Computed values

Sr<sub>2</sub>AlIn<sub>3</sub> [Cm] by DFT-HSE06 (remark: doubtful: it includes the strain energy of another functional's geometry) → E<sub>form</sub> -0.46 eV atom⁻¹
Li<sub>2</sub>O [Fm-3m], +2.4% uniaxial strain along [110], other dimensions held by PBEsol+D3 → energy difference ΔE with respect to the unstrained lattice 2.422 meV atom⁻¹, uniaxial stress (tension positive) 3.958 GPa
Ba<sub>2</sub>GaSbO<sub>6</sub> [Fm-3m] by evGW@r²SCAN → calculated energy gap 2.77 eV
TiHg2Cu3 [P-3m1] by DFT-r2SCAN (remark: without LO-TO splitting) → highest phonon wavenumber at q = 0 (without LO–TO splitting) 218 cm-1
IrPt [P4/nmm] by DFT-PBEsol → frequency of the lowest Γ-point optical mode (negative values denote imaginary frequencies) 89.32 cm-1
Sn<sub>4</sub>SiGe<sub>3</sub> [Pmm2] by DFT-PBEsol → calculated energy gap 0.00 eV
GaAl<sub>4</sub>PSb<sub>4</sub> [R3m] by DFT (LDA) → V/N 26.5 Å³/atom
RuB [P-6m2] by CHGNet 0.3.0 (machine-learned potential) → frequency of the lowest Γ-point optical mode (negative values denote imaginary frequencies) 248.7 cm-1
LiO [C2/m], -2.4% uniaxial strain along [010] by DFT-HSE06 → calculated smallest direct gap 5.048 eV; vs measured: unstrained LiO (P63/mmc): optical gap = 3.0 eV (powder, 295 K, UV/Vis diffuse reflectance)
AlBP2 [Pmn21] by DFT-HSE06 → V/N 15.6 Å³/atom
K<sub>2</sub>Cd<sub>2</sub>OSe<sub>2</sub> [C2/m], +3% biaxial strain in the (010) plane by vdW-DF-cx → energy difference ΔE with respect to the unstrained lattice 6.444 meV atom⁻¹, mean in-plane normal stress in the tension-positive convention 1.430 GPa
alpha-Ga<sub>2</sub>O<sub>3</sub> [R-3c], -2.4% biaxial strain in the (10-10) plane by DFT-r2SCAN → energy difference ΔE with respect to the unstrained lattice 14.27 meV atom⁻¹, mean in-plane normal stress in the tension-positive convention -10.06 GPa
MgHgZnSe<sub>3</sub> [Cm] by DFT-r2SCAN → hole effective mass (harmonic mean over directions) 0.307 mₑ
SiGe<sub>3</sub> [R3m], -1.5% biaxial strain in the (0001) plane by DFT-HSE06 → V/N 21.6 Å³/atom
Ga<sub>2</sub>AlSb<sub>3</sub> [I-4m2], +3.6% uniaxial strain along [100] by DFT-HSE06 → calculated energy gap 0.80 eV
AlGa3Sb2Bi2 [Fmm2] by DFT-HSE06 → calculated energy gap 0.00 eV